Computed values

At the r²SCAN level, Ag2CoAl (P4/mmm, tetragonal) (remark: doubtful) shows a density of states within about 0.2 eV of the Fermi level of 0.555 states/eV per atom.

At the LDA level, IrCu6Al (R-3m) (-2% biaxial strain in the (0001) plane) shows a density of states within about 0.2 eV of the Fermi level of 0.489 states/eV per atom, an energy relative to the unstrained cell of 10.99 meV/atom and a mean in-plane stress, positive in tension of -7.501 GPa.

According to GGA-PBEsol, hexagonal close-packed La (-1.6% (0001) biaxial strain) has a density of states within about 0.2 eV of the Fermi level of 1.824 states/eV per atom, a mean Fermi velocity of 3.823 10⁵ m/s and a mean in-plane stress, positive in tension of -0.778 GPa.

According to GGA-PBEsol, Ag2Cu2Al3 (I4mm, tetragonal) (-0.5% (001) biaxial strain) has a density of states within about 0.2 eV of the Fermi level of 0.205 states/eV per atom, an energy relative to the unstrained cell of 0.232 meV/atom and a mean in-plane stress, positive in tension of -0.473 GPa.

According to GGA-PBE, cubic SrRuO3 (Pm-3m, cubic) has a density of states within about 0.2 eV of the Fermi level of 0.395 states/eV per atom, a spin polarisation near the Fermi level of -10.91 % and a largest spin moment on one atom of 1.475 μB. As measured, SrRuO3 (perovskite, Pnma) has an ordered moment of 1.4 μB (for Ru, neutron diffraction).

According to LDA, TaSTe (P-6m2, hexagonal) has a density of states within about 0.2 eV of the Fermi level of 1.108 states/eV per atom.

According to LDA, MnCoNi6 (R-3m, rhombohedral) (under 8 GPa) has a density of states within about 0.2 eV of the Fermi level of 1.454 states/eV per atom, a spin polarisation near the Fermi level of -19.79 % and a largest spin moment on one atom of 2.700 μB.

At the LAK level, VRh3 (Pm-3m, cubic) (+2.4% strain along the [001] axis, no transverse cell relaxation) shows a density of states within about 0.2 eV of the Fermi level of 0.553 states/eV per atom and a mean Fermi velocity of 5.069 10⁵ m/s.

At the GGA-PBEsol level, Re2CoB2 (P4/mbm, tetragonal) shows a density of states within about 0.2 eV of the Fermi level of 0.633 states/eV per atom.

At the GGA-PBE level, Cd2STe (R-3m, rhombohedral) shows a density of states within about 0.2 eV of the Fermi level of 0.261 states/eV per atom and a mean Fermi velocity of 4.775 10⁵ m/s.

According to GGA-PBEsol, MgSnS2 (P4/mmm, tetragonal) has a density of states within about 0.2 eV of the Fermi level of 0.059 states/eV per atom, a shear modulus (Hill average) of 37.27 GPa, a Young's modulus (Hill average) of 93.74 GPa, an elastic constant C11 of 111.1 GPa, an elastic constant C12 of 64.26 GPa and an elastic constant C13 of 19.24 GPa.

According to GGA-PBEsol, Ta3WMo2 (Amm2, orthorhombic) (ε_[010] = -0.75%, uniaxial) has a density of states within about 0.2 eV of the Fermi level of 0.664 states/eV per atom, an energy relative to the unstrained cell of 0.676 meV/atom and a uniaxial stress, positive in tension of -1.627 GPa.

At the rSCAN level, BaAu5 (P6/mmm) (+3% uniaxial strain along [1-100]) (remark: doubtful: the k-mesh, or the interpolation on it, may be too coarse) shows a density of states within about 0.2 eV of the Fermi level of 0.431 states/eV per atom.

According to GGA-PBE, IrPtAl2 (P4/mmm) (+3% biaxial strain in the (001) plane, other dimensions held) has a density of states within about 0.2 eV of the Fermi level of 0.278 states/eV per atom, a mean Fermi velocity of 7.556 10⁵ m/s, an energy relative to the unstrained cell of 33.73 meV/atom and a mean in-plane stress, positive in tension of 11.68 GPa.

At the GGA-PBE level, EuFe2PAs (I4mm, tetragonal) (-2.4% strain along the [100] axis, no transverse cell relaxation) (remark: doubtful) shows a density of states within about 0.2 eV of the Fermi level of 0.883 states/eV per atom and a spin polarisation near the Fermi level of 37.89 %.

According to PBE+rVV10L, LuNbSe4 (P-6m2, hexagonal) (+0.5% (0001) biaxial strain) has a density of states within about 0.2 eV of the Fermi level of 1.090 states/eV per atom.

According to GGA-PBEsol, MnTe (P63/mmc) (+1.5% shear strain between [0001] and [1-100]) (remark: doubtful) has a density of states within about 0.2 eV of the Fermi level of 0.351 states/eV per atom.

According to GGA-PBE, Ni2Ga (P63/mmc, hexagonal) (remark: doubtful) has a density of states within about 0.2 eV of the Fermi level of 0.482 states/eV per atom.

According to GGA-PBEsol, TaSiC2 (Pmm2, orthorhombic) has a density of states within about 0.2 eV of the Fermi level of 0.357 states/eV per atom.

According to rSCAN, Cd5S2Se3 (C2/m) (+4.5% shear strain between [100] and [010]) has a density of states within about 0.2 eV of the Fermi level of 0.030 states/eV per atom.

At the rSCAN level, RuNiAl2 (P4/mmm, tetragonal) (+2% (110) biaxial strain) shows a density of states within about 0.2 eV of the Fermi level of 0.338 states/eV per atom and a mean Fermi velocity of 5.430 10⁵ m/s.

At the PBE+D3 level, SrPbCuO3 (Imm2, orthorhombic) (under 5 GPa) shows a density of states within about 0.2 eV of the Fermi level of 0.129 states/eV per atom.

At the PW91 level, B2 LiAu (+3% (111) biaxial strain) shows a density of states within about 0.2 eV of the Fermi level of 0.226 states/eV per atom, a mean Fermi velocity of 11.09 10⁵ m/s, an energy relative to the unstrained cell of 9.622 meV/atom and a mean in-plane stress, positive in tension of 3.221 GPa.

At the revPBE level, IrAl2 (P4/mmm) (+1% uniaxial strain along [110]) shows a density of states within about 0.2 eV of the Fermi level of 0.316 states/eV per atom and a mean Fermi velocity of 8.572 10⁵ m/s.

According to LDA, LiBiNb2O6 (P4/mmm) has a density of states within about 0.2 eV of the Fermi level of 0.414 states/eV per atom.

At the GGA-PBE level, Fe3CdSn (R3m, rhombohedral) (+1.5% (0001) biaxial strain, out-of-plane dimension fixed) shows a density of states within about 0.2 eV of the Fermi level of 0.925 states/eV per atom, a spin polarisation near the Fermi level of -43.58 %, a largest spin moment on one atom of 2.283 μB, an energy relative to the unstrained cell of 4.084 meV/atom and a mean in-plane stress, positive in tension of 3.003 GPa.

At the GGA-PBE level, delta-TaN shows a density of states within about 0.2 eV of the Fermi level of 0.422 states/eV per atom and a mean Fermi velocity of 9.460 10⁵ m/s.

According to r²SCAN+SOC, AuGa3 (Pm-3n) (at 10 GPa) (remark: doubtful) has a density of states within about 0.2 eV of the Fermi level of 0.358 states/eV per atom.

According to AM05, Au3Sn (P-6m2, hexagonal) (under 2.5 GPa) has a density of states within about 0.2 eV of the Fermi level of 0.313 states/eV per atom and a mean Fermi velocity of 11.39 10⁵ m/s.

According to SCAN, Si4C3Ge (Cm) (-4.5% uniaxial strain along [100]) has a density of states within about 0.2 eV of the Fermi level of 0.089 states/eV per atom.

According to r²SCAN+rVV10, BaZn4Si3 (P4/mmm) has a density of states within about 0.2 eV of the Fermi level of 0.203 states/eV per atom.

According to r²SCAN, YAl2 (Fd-3m, cubic) has a density of states within about 0.2 eV of the Fermi level of 0.529 states/eV per atom and a melting point of 1844 K. Experimentally, it has a melting point of 1758 K.